- monoclinic Fe5Co3Ni6 in Cm: PBEsol a-axis lattice constant 20.70 angstrom, b lattice parameter 2.462 angstrom, c lattice constant 5.895 angstrom, volumetric mass density 8.969 g cm⁻³, average nearest-neighbor distance ⟨dNN⟩ 2.444 angstrom, cell angle beta (conventional cell) 94.96 °
- tetragonal CaScAl6 in P4/mmm, (001) plane strained biaxially by +1.5%: r²SCAN a-axis lattice constant 4.246 angstrom, c lattice constant 8.295 angstrom, volumetric mass density 2.742 g cm⁻³, average nearest-neighbor distance ⟨dNN⟩ 2.940 angstrom, distance from scandium to the closest atom in its first coordination shell 2.919 angstrom, maximum first-shell bond length around scandium 3.002 angstrom
- trigonal Zr2Nb3CrN6 in P3m1, nonmagnetic calculation: PBEsol a-axis lattice constant 3.130 angstrom, c lattice constant 14.97 angstrom, volumetric mass density 7.811 g cm⁻³, average nearest-neighbor distance ⟨dNN⟩ 2.153 angstrom
- trigonal AuPbBi in P3m1: r²SCAN a-axis lattice constant 4.482 angstrom, c lattice constant 5.091 angstrom, volumetric mass density 11.50 g cm⁻³, average nearest-neighbor distance ⟨dNN⟩ 2.863 angstrom, minimum distance from Au to any other atom 2.830 angstrom
- tetragonal Sn8GePb7 in P-4, under 0.5 GPa: r²SCAN a-axis lattice constant 6.653 angstrom, c lattice constant 13.32 angstrom, volumetric mass density 6.963 g cm⁻³, average nearest-neighbor distance ⟨dNN⟩ 2.836 angstrom, distance from lead to the closest atom in its first coordination shell 2.771 angstrom, maximum first-shell bond length around lead 2.968 angstrom
- triclinic ordered In0.5Al0.25Ga0.25Se in P1, (010) plane strained biaxially by +1.6%: PBEsol a-axis lattice constant 6.266 angstrom, b lattice parameter 6.284 angstrom, c lattice constant 6.952 angstrom, volumetric mass density 5.084 g cm⁻³, average nearest-neighbor distance ⟨dNN⟩ 2.565 angstrom, distance from aluminum to the closest atom in its first coordination shell 2.411 angstrom
- orthorhombic Hf2NbAl in Cmcm, under uniaxial strain of -1% in the [001] direction: r²SCAN a-axis lattice constant 6.384 angstrom, b lattice parameter 9.948 angstrom, c lattice constant 4.840 angstrom, volumetric mass density 10.30 g cm⁻³, average nearest-neighbor distance ⟨dNN⟩ 2.892 angstrom, distance from hafnium to the closest atom in its first coordination shell 2.880 angstrom
- Al3AuO6 in P-1, at 2 GPa: HSE06 a-axis lattice constant 2.958 angstrom, b lattice parameter 5.027 angstrom, c lattice constant 6.882 angstrom, volumetric mass density 6.268 g cm⁻³, average nearest-neighbor distance ⟨dNN⟩ 1.824 angstrom, distance from gold to the closest atom in its first coordination shell 1.955 angstrom
- monoclinic VMo3S7Se in Cm, under uniaxial strain of -1% in the [001] direction: r2SCAN+D3(BJ) a-axis lattice constant 25.09 angstrom, b lattice parameter 3.194 angstrom, c lattice constant 5.470 angstrom, volumetric mass density 4.983 g cm⁻³, average nearest-neighbor distance ⟨dNN⟩ 2.381 angstrom, distance from selenium to the closest atom in its first coordination shell 2.512 angstrom
- monoclinic AgAuS2 in C2/m, (010) plane strained biaxially by +2.25%: r2SCAN+D3(BJ) a-axis lattice constant 7.710 angstrom, b lattice parameter 3.484 angstrom, c lattice constant 6.722 angstrom, volumetric mass density 7.399 g cm⁻³, average nearest-neighbor distance ⟨dNN⟩ 2.389 angstrom, distance from gold to the closest atom in its first coordination shell 2.370 angstrom
- tetragonal In5N2P2Sb in I-4m2: r²SCAN a-axis lattice constant 3.960 angstrom, c lattice constant 29.05 angstrom, volumetric mass density 5.728 g cm⁻³, average nearest-neighbor distance ⟨dNN⟩ 2.387 angstrom
- tetragonal SrMgZnSi2 in P4_2/mmc: PBEsol a-axis lattice constant 4.336 angstrom, c lattice constant 10.79 angstrom, volumetric mass density 3.824 g cm⁻³, average nearest-neighbor distance ⟨dNN⟩ 2.676 angstrom
- orthorhombic IrPt2CoAl4 in Cmmm: r²SCAN a-axis lattice constant 6.725 angstrom, b lattice parameter 8.014 angstrom, c lattice constant 3.989 angstrom, volumetric mass density 11.57 g cm⁻³, average nearest-neighbor distance ⟨dNN⟩ 2.581 angstrom
- V2Pt3Zn in P4/mmm, -1.6% biaxial strain in the (110) plane: r²SCAN a-axis lattice constant 2.732 angstrom, c lattice constant 11.17 angstrom, volumetric mass density 14.99 g cm⁻³, average nearest-neighbor distance ⟨dNN⟩ 2.646 angstrom, distance from zinc to the closest atom in its first coordination shell 2.665 angstrom, maximum first-shell bond length around zinc 2.732 angstrom
- monoclinic Y5Mo2O12 in C2/m, under uniaxial strain of -1.5% in the [100] direction: r²SCAN a-axis lattice constant 12.08 angstrom, b lattice parameter 5.736 angstrom, c lattice constant 7.545 angstrom, volumetric mass density 5.524 g cm⁻³, average nearest-neighbor distance ⟨dNN⟩ 2.105 angstrom, distance from molybdenum to the closest atom in its first coordination shell 1.909 angstrom [measured: Y5Mo2O12 (C2/m): a = 12.238, b = 5.718, c = 7.484 Å (single crystal, single-crystal X-ray diffraction, on the paper's own axes)]
- ZrTiTa12W2 in Fm-3: r²SCAN a-axis lattice constant 10.54 angstrom, volumetric mass density 15.20 g cm⁻³, average nearest-neighbor distance ⟨dNN⟩ 2.695 angstrom, distance from tungsten to the closest atom in its first coordination shell 2.940 angstrom, maximum first-shell bond length around tungsten 2.940 angstrom